DFT results

| compound | symmetry | case | theory | remark | result | observed |
|---|---|---|---|---|---|---|
| Sn<sub>4</sub>S<sub>5</sub>SeTe<sub>2</sub> | Pm, monoclinic | S-site Sb (Sb<sub>S</sub>) (site 3 of 5), sublattice concentration 1/10 | HISS | - | D(E) averaged from about 0.4 eV below to about 0.4 eV above E<sub>F</sub> 0.151 states/eV per atom | - |
| In<sub>3</sub>Ga<sub>3</sub>PSb<sub>5</sub> | Cm, monoclinic | neutral antisite P on the Sb sublattice (P<sub>Sb</sub>) (site 4 of 5), vs. pure elements, 36 atoms/cell | HSE06 hybrid DFT | doubtful: it includes the strain energy of another functional's geometry | defect formation enthalpy ΔH<sub>f</sub> -0.2 eV | - |
| CuMn2S4 | Fd-3m | N substituting for S, 12.5% N | DFT (PBEsol) | - | D(E) averaged from about 0.4 eV below to about 0.4 eV above E<sub>F</sub> 0.484 states/eV per atom; spin polarization near the Fermi level -26.07 %; net spin magnetic moment per cell 10.44 μ_B; maximum spin magnetic moment on a single atom 2.377 μ_B | - |
| LuVO<sub>4</sub> | C2/c, monoclinic | vanadium-site Au (Au<sub>V</sub>), sublattice concentration 1/4 | HSE06 hybrid DFT | - | calculated largest energy gap near the Fermi level 2.644 eV; calculated gap between the highest occupied and lowest unoccupied levels 2.644 eV | undoped LuVO4 (I41/amd): band gap 3.87 eV (luminescence excitation spectra) |
| cubic CsYbBr3 | Pm-3m | I substituting for Br, 1 in 24 | SOGGA11 | - | substitution energy E<sub>sub</sub> 0.7 eV | - |
| MoRh<sub>3</sub>Zn<sub>2</sub>(110) surface | P4/mmm, tetragonal | 4.0-Å-thick slab | DFT (PBEsol) | - | D(E) averaged from about 0.2 eV below to about 0.2 eV above E<sub>F</sub> 0.985 states/eV per atom | - |
| CsTe<sub>2</sub>O<sub>6</sub> | Fd-3m, cubic | neutral O vacancy (V<sub>O</sub>), vs. pure elements, 36 atoms/cell | HSE06 hybrid DFT | doubtful: it includes the strain energy of another functional's geometry | defect formation enthalpy ΔH<sub>f</sub> 0.7 eV | - |
| Zr<sub>8</sub>N<sub>2</sub>O<sub>3</sub>(110) surface | C2/m, monoclinic | 16.4-Å-thick slab | HSE06 hybrid DFT | doubtful: it includes the strain energy of another functional's geometry | surface energy per unit area 2.1 J/m^2 | - |